Benchmark for cubic La2O3 (Ia-3)

### Density
| source | value | notes |
|---|---|---|
| DFT-PBEsol | 6.03 g/cm³ | calculated |
| r²SCAN+rVV10 | 5.93 g/cm³ | calculated |
| r²SCAN+U | 5.87 g/cm³ | calculated |
| DFT-PBE | 5.828 g/cm³ | calculated |
| DFT-r2SCAN | 5.88 g/cm³ | calculated |
| DFT-HSE06 | 5.93 g/cm³ | calculated |
| measured | 5.898 g/cm³ | cubic |

### Volume
| source | value | notes |
|---|---|---|
| MS2 | 18.08 Å³/atom | calculated |
| DFT (LDA) | 17.54 Å³/atom | calculated |
| optB88-vdW | 18.42 Å³/atom | calculated |
| DFT-PBEsol | 17.94 Å³/atom | calculated |
| r²SCAN+rVV10 | 18.25 Å³/atom | calculated |
| DFT-HSE06 | 18.26 Å³/atom | calculated |
| DFT-r2SCAN | 18.42 Å³/atom | calculated |
| r²SCAN+U | 18.42 Å³/atom | calculated |
| PET-OMat (a learned potential that was trained on PBE), at its own relaxed structure and not DFT's | 18.51 Å³/atom | calculated |
| PBE0 | 18.27 Å³/atom | calculated |
| optB86b-vdW | 18.23 Å³/atom | calculated |
| revTPSS | 18.36 Å³/atom | calculated |
| PBE+D3 | 18.23 Å³/atom | calculated |
| DFT-PBE | 18.57 Å³/atom | calculated |
| measured | 18.62 Å³/atom | diffraction |

### Lattice constant a
| source | value | notes |
|---|---|---|
| HSE06+D3 | 11.25 Å | calculated |
| DFT-PBEsol | 11.28 Å | calculated |
| optB86b-vdW | 11.34 Å | calculated |
| DFT (LDA) | 11.2 Å | calculated |
| PBE0 | 11.35 Å | calculated |
| DFT-PBE | 11.4 Å | calculated |
| vdW-DF3-opt2 | 11.34 Å | calculated |
| BLYP | 11.54 Å | calculated |
| LAK | 11.48 Å | calculated |
| vdW-DF2 | 11.61 Å | calculated |
| DFT-HSE06 | 11.35 Å | calculated |
| DFT-r2SCAN | 11.38 Å | calculated |
| RPBE | 11.5 Å | calculated |
| PBE+D3 | 11.34 Å | calculated |
| measured | 11.286 Å | cubic, powder, 298 K, minority phase in V-Fe-Ti-Cr-La alloy, 2 at% La, XRD Rietveld refinement |